formula	symmetry	system	method	remark	result	experimental value
Bi2GeO5	Cmc2_1, No. 36	+1.5% biaxial strain in the (100) plane	PBEsol	-	energy relative to the unstrained cell 2.119 meV/atom; mean in-plane stress, positive in tension 1.539 GPa	-
MgCu5	P-62m, No. 189	-	TM	-	formation energy 0.00 eV/atom	-
BaCaOS	P63mc	-	r²SCAN	-	volume 26.0 Å³/atom	-
Ta2NbWO6	R3, No. 146	-	LDA	-	density of states within about 0.2 eV of the Fermi level 0.591 states/eV per atom	-
TaPtTl	F-43m, No. 216	-	PBEsol	without LO-TO splitting	highest zone-center phonon frequency 170 cm-1	-
Ti2TaPd	P4/mmm, No. 123	-	PBEsol	-	bulk modulus 166 GPa	-
Au2Br3Cl	Pm	at 4 GPa	r2SCAN+D3(BJ)	-	lowest optical phonon at the zone centre (negative if imaginary) 43.56 cm⁻¹	-
YSc2AlN4	Pm, No. 6	-	SevenNet-l3i5 (machine-learned potential)	-	bulk modulus 134 GPa	-
Pt5In	P-62m, No. 189	+1.6% biaxial strain in the (0001) plane	vdW-DF-cx	-	density of states within about 0.2 eV of the Fermi level 1.066 states/eV per atom; energy relative to the unstrained cell 6.485 meV/atom; mean in-plane stress, positive in tension 4.016 GPa	-
V2IrCu	P4/mmm, No. 123	-	PBEsol	-	lowest optical phonon at the zone centre (negative if imaginary) 121.8 cm⁻¹; resistivity from phonons at 300 K (in the basal plane) 45.03 μΩ cm; resistivity from phonons at 300 K (along c) 78.42 μΩ cm; electron-phonon coupling constant λ 1.753; electrons' mean free path at 300 K 1.558 nm	-
ScAl3N4	Amm2	-1.6% uniaxial strain along [010]	PBEsol	-	energy relative to the unstrained cell 2.030 meV/atom; uniaxial stress, positive in tension -3.560 GPa	-
ordered Cd0.5Hg0.5S	P-4m2, No. 115	-	HSE06	-	volume 25.7 Å³/atom	-
CsAcSeTe	R3m	-	BEEF-vdW	-	lowest optical phonon at the zone centre (negative if imaginary) 44.74 cm⁻¹	-
GeNi3Si2	P4mm	-	MS2	-	density of states within about 0.2 eV of the Fermi level 0.543 states/eV per atom	-
Li2H4O2BrI	Pmm2, No. 25	+0.5% uniaxial strain along [001]	HSE06	-	calculated band gap 4.91 eV	-
cubic antiperovskite Mg3NSb	-	at 5 GPa	LDA	-	volume 15.0 Å³/atom	-
LiTiPtTl	F-43m	-	r²SCAN	-	density 11.58 g/cm³; mean distance to the nearest neighbour 2.766 Å; lattice constant a 6.387 Å; mean distance from the Tl site to its 8 nearest neighbours 2.766 Å	-
Nb3Mo3Al2	R32	on the lattice of W3Mo3Al2	HSE06	-	calculated band gap 0.00 eV	-
BiSnSbTe4	R3m, No. 160	-	rev-vdW-DF2	-	volume 33.3 Å³/atom	-
In5Ga2N3As4	R3m, No. 160	-	PET-OMAD-S (machine-learned potential)	-	shear modulus (Hill average) 22.29 GPa; Young's modulus (Hill average) 60.70 GPa; elastic constant C11 95.46 GPa; elastic constant C12 60.27 GPa; elastic constant C13 50.42 GPa; elastic constant C33 153.1 GPa	-
NiAs-type BaO	P6_3/mmc, No. 194	-1.2% uniaxial strain along [1-100]	r²SCAN	without LO-TO splitting	highest zone-center phonon frequency 434 cm-1	unstrained BaO (Fm-3m): highest zone-centre phonon = 146 cm⁻¹ (infrared TO mode)
HfNb2Mo3	Cmmm	on the lattice of TiNb2Mo3	r²SCAN	-	calculated band gap 0.00 eV	-
Ge2BiAsTe5	Cm	-	PBEsol	-	lowest optical phonon at the zone centre (negative if imaginary) -48.19 cm⁻¹	-
Zn2Ge2P3Sb	C2, No. 5	-2.4% uniaxial strain along [010]	HSE06	-	volume 21.8 Å³/atom	-